Calculated properties

Q: What does r2SCAN give for LaPb2NbO6 [P4/mmm]?
A: The atomic volume is 16 Å^3/atom.

Task: estimate the PET-OMat-S (machine-learned potential) result for Al₂ScLaO₆ [P4/mmm].
Answer: atomic volume 10 Å^3/atom

Q: What does PBEsol give for RhAl5 [Amm2] (-1.5% uniaxial strain along [010])?
A: The lattice parameter along the a axis is 4.445 Å, the lattice parameter b is 2.918 Å, the lattice parameter c is 13.87 Å, the density ρ is 4.388 g cm⁻³, the average nearest-neighbor distance is 2.664 Å and the shortest center-to-vertex distance in the Al coordination polyhedron is 2.614 Å.

Task: estimate the PBE result for NbTaC [P3m1] ([1-100] axis strained by +2.4%, remaining dimensions unchanged).
Answer: electronic DOS in a window of about ±0.4 eV centered on the Fermi energy 0.388 states/eV per atom, energy relative to the unstrained structure 10.41 meV atom⁻¹ and stress along the uniaxial loading direction (positive for tension) 9.711 GPa

Q: What does B3LYP give for RuS2 [Pnnm]?
A: The calculated smallest direct gap is 2.826 eV.
In experiments on RuS2 (Pa-3), the smallest direct gap is 1.85 eV.

Task: estimate the PBEsol result for a sheet of SnBiSbTe4.
Answer: electron effective mass m* 0.10 m0

Q: What does Tersoff (force field) give for zinc-blende SiGe [F-43m] (-2.25% biaxial strain in the (001) plane) (remark: without LO-TO splitting)?
A: The highest phonon wavenumber at q = 0 (without LO–TO splitting) is 467 cm-1.
Experiment gives Si0.5Ge0.5 (diamond-type random alloy, Fd-3m) a highest zone-centre phonon of 490 cm⁻¹ (film, 300 K, Raman scattering).

Q: What does MACE-MPA-0 (machine-learned potential) give for lithium manganese dioxide [R3m] (remark: not the ground state)?
A: The atomic volume is 10 Å^3/atom.
Measurements on LiMnO2 (Pmmn) find a volume of 9.23 Å³/atom (diffraction).

Q: What does AM05 give for zinc silicon nitride [P3m1] (pressurized to 1.5 GPa)?
A: The calculated smallest direct gap is 0.869 eV.

Q: What does r2SCAN give for zinc-blende InP [F-43m]?
A: The hole eff. mass (directional harmonic avg.) is 0.166 m0.
When it is measured, the hole mass is 0.6 m_e (zincblende).

Q: What does PET-OMat-S (machine-learned potential) give for hexagonal lanthanum sesquioxide [P-3m1]?
A: The second-order elastic constant C44 is 54.99 GPa.

Task: estimate the PBE result for C₂Si [P3m1] ((0001) in-plane biaxial strain of -3.6%).
Answer: lowest zone-centre optic mode frequency (negative when imaginary) 224.7 cm-1, orientationally averaged electronic relative permittivity εr,∞ 7.004, static refractive index n(0) averaged over directions 2.647 and Δn (ne − no) 0.042